Q: What does PBE0@PBE give for Ga4AlP4As in Cm?
A: The calculated widest DOS gap near the Fermi level E_F is 2.798 eV and the calculated HOMO-LUMO gap is 2.798 eV.

Task: estimate the PET-OMat-S (machine-learned potential) result for hexagonal Sr3CrN3 in #176.
Answer: heat of formation -0.9 eV per atom

Task: estimate the PBE result for the trigonal TaMoN2(10-10) surface in #164 (7.5 Å thin film).
Answer: work function 4.4 eV

Q: What does HSE06@PBE give for the rhombohedral carbon(10-11) surface in #148 (H-terminated 13.4 Å slab)?
A: The calculated VBM–CBM gap is 3.7 eV.
In the lab, bulk C (diamond, Fd-3m) shows a band gap of 5.5 eV.